Computed values

formula; space group; system; functional; remark; result; observed
MgHfZr3N5; No. 8; -; MACE-MPA-0 (machine-learned potential); -; volume 11.8 Å³/atom; -
ordered Cd0.8Zn0.2Se0.6S0.2Te0.2; No. 5; -; r2SCAN; -; "lattice constant a 6.072 Å; lattice constant b 30.35 Å; lattice constant c 4.305 Å; density 5.409 g/cm³; mean distance to the nearest neighbour 2.597 Å; mean distance from S to its 4 nearest neighbours 2.495 Å"; -
PdGa4Al; No. 140; -; HSE06; -; density of states within about 0.4 eV of the Fermi level 0.189 states/eV per atom; -
(11-20)-oriented K2CuCoH6 surface; No. 164; 5.6 Å film; HLE17; -; electron affinity 1.95 eV; -
L12 Pt3Ag; Pm-3m; Sc substituting for Pt, 1 in 24; HSEsol; -; density of states within about 0.4 eV of the Fermi level 0.572 states/eV per atom; -
La2AsTe; P4/mmm; neutral Te interstitial, 32-atom cell; r2SCAN+SOC; -; density of states within about 0.4 eV of the Fermi level 0.390 states/eV per atom; -
SrAgCrSe3; No. 11; Br_Se (next to 3 Ag and 1 Cr), 8.33% Br; HSE12s; doubtful; calculated widest gap near the Fermi level 1.119 eV; -
LaNi6Cu6; No. 12; -; HSE06; -; density of states within about 0.4 eV of the Fermi level 0.389 states/eV per atom; -
ZrPt2Se5Te; No. 8; freestanding sheet, 1 layer; rVV10; -; hole mass (harmonic mean over directions) 0.478 m_e; -
In4Ga2B2As7N; No. 8; middle pair; HSE06; -; calculated gap between filled and empty levels 0.150 eV; -
(100)-oriented RhCu5 surface; No. 65; 5.5 Å film; HISS; -; calculated band gap 0.00 eV; -
Cs2KMoBr3Cl3; No. 42; -; LDA; -; net magnetic moment 0.30 μB/atom; -
BaPd2PSb; No. 139; Vac_Ba[0], 30-atom cell; PBEsol; -; density of states within about 0.4 eV of the Fermi level 0.469 states/eV per atom; -
hexagonal zinc telluride; No. 186; Pb_Zn, 1 in 18; r2SCAN; -; "calculated widest gap near the Fermi level 1.217 eV; calculated gap between filled and empty levels 1.217 eV"; ZnTe (P63mc): band gap 2.3 eV (nanostructure, micro-photoluminescence of single nanowires at room temperature)
Pb3CdSSe3; No. 99; -; HSE06; -; calculated band gap 0.35 eV; -
NbRh2Zn; I4/mmm; (100) surface, 4.0 Å film; PBEsol+DMFT; -; "largest lasting moment of a d shell in the paramagnet 0.245 μB; largest instantaneous moment of a d shell 1.734 μB; mass enhancement of the quasiparticles 1.157"; -